First-principles data

| Crystal | Symmetry | System | Theory | Remark | Result | measured |
|---|---|---|---|---|---|---|
| lime (CaO) | - | ε_[110] = -0.8%, uniaxial | LDA | - | volume per atom 13.0 Å3/atom | unstrained CaO (Fm-3m): volume 13.92 Å³/atom (298 K, diffraction) |
| trigonal CdHg$_5$S$_2$Te$_4$ | P3m1 | - | MACE-MPA-0 (machine-learned potential) | - | elastic modulus C$_{44}$ 11.55 GPa; ν (Hill average) 0.334; polycrystalline P-wave velocity 2.824 km s⁻¹; polycrystalline shear wave velocity 1.409 km s⁻¹; elastic-constant Debye temperature T$_D$ 145.8 K | - |
| BaMg2SeS2 | Immm | - | LDA | - | calculated electronic band gap 1.49 eV | - |
| tetragonal Pd$_6$FeCoAg$_4$ | I4/mmm | - | EAM (force field) | not the ground state | volume per atom 14.9 Å3/atom | - |
| cubic MgTiNiCu | F$\bar{4}$3m | - | SCAN | - | volume per atom 13.7 Å3/atom | - |
| rhombohedral magnesium telluride | R3m | - | PBEsol | doubtful: two programs disagree under PBEsol | minimum optical phonon frequency ω$_{min}$ at the Γ point (imaginary modes negative) 33.18 1/cm | - |
| wurtzite gallium(III) arsenide | P6$_3$mc | - | HSE06 | without LO-TO splitting | highest phonon wavenumber at q = 0 (without LO–TO splitting) 269 1/cm | GaAs (P63mc): highest zone-centre phonon 267 cm⁻¹ (nanostructure, Raman scattering at room temperature) |
| orthorhombic Si$_2$Te | Cmcm | - | LDA | - | minimum optical phonon frequency ω$_{min}$ at the Γ point (imaginary modes negative) 37.88 1/cm | - |
| trigonal Cu$_3$PtNi$_2$ | P3m1 | - | LAK | - | DOS within ~0.2 eV of E$_F$ 0.606 states/eV per atom; spin polarisation near the Fermi level -52.60 %; highest spin magnetic moment among all atomic sites 0.804 μB | - |
| Pd3Au | I4/mmm | at 4 GPa | r2SCAN | - | volume per atom 15.2 Å3/atom | - |
| Cs2CoCl6 | Fm-3m | - | WC | - | DOS within ~0.4 eV of E$_F$ 0.942 states/eV per atom; spin polarisation near the Fermi level -47.86 %; highest spin magnetic moment among all atomic sites 0.785 μB | - |
| KTlGe2Br6 | R3 | - | rSCAN | - | calculated electronic band gap 3.07 eV | - |